First-principles data

Formula & Symmetry & measured & Functional & Remark & Average volume per atom [A^3/atom] \\
\hline
rhombohedral AlY3O & No. 166 & - & PBEsol & - & 20 \\
tetragonal AlCd2AgS4 & No. 121 & - & PET-OMat-S (machine-learned potential) & - & 24 \\
tetragonal SrTe3 & No. 113 & - & PET-OMat-S (machine-learned potential) & - & 33 \\
monoclinic W2V9 & No. 12 & - & vdW-DF3-opt2 & - & 14 \\
RbAlS2 & C2/c & - & TPSS & - & 30 \\
cubic Sc4C3 & No. 220 & - & r²SCAN & - & 13 \\
monoclinic Y5LaP2As4 & No. 12 & - & PBEsol & - & 24 \\
Cd2STe & Pmc21 & - & r²SCAN+D3(BJ) & - & 29 \\
cubic ReU3O12 & No. 229 & - & GAM & - & 17 \\
tetragonal Bi2PtRuTi2 & No. 122 & - & PBEsol & - & 20 \\
tetragonal platinum monoboride & No. 139 & PtB (P63/mmc): volume = 9.91 Å³/atom (diffraction) & r²SCAN+D3(BJ)-ATM+SOC & - & 14 \\
trigonal Cu6Cd3MgSi2 & No. 156 & - & MACE-MPA-0 (machine-learned potential) & - & 15 \\
trigonal dicobalt nitride & No. 162 & Co2N (Pnnm): volume = 9.52 Å³/atom (diffraction) & r²SCAN & - & 9 \\
monoclinic Sb2Se2S & No. 12 & - & LDA & - & 25 \\
tetragonal Ag4Pd4Mg & No. 139 & - & SevenNet-l3i5 (machine-learned potential) & - & 17 \\
orthorhombic Al2Ga2PSb2As & No. 25 & - & HSEsol & - & 25 \\
hexagonal PtCo4Fe & No. 191 & - & MACE-MPA-0 (machine-learned potential) & - & 12 \\
Pd7In & I4/mmm & - & MACE-MPA-0 (machine-learned potential) & - & 16 \\
rhombohedral SbAt3 & No. 148 & - & optB88-vdW & - & 47 \\
palladium & - & volume = 14.75 Å³/atom (diffraction) & r²SCAN & - & 15 \\
cubic Po3Se & No. 229 & - & r²SCAN & - & 33 \\
rhombohedral RhLa2 & No. 166 & - & PBEsol & doubtful: it relaxed to a cell whose proportions differ from the given one's by over 8% & 29 \\
monoclinic ZrICl & No. 12 & - & rVV10 & - & 27 \\
monoclinic Ge5Si & No. 11 & - & r²SCAN+SOC & - & 22 \\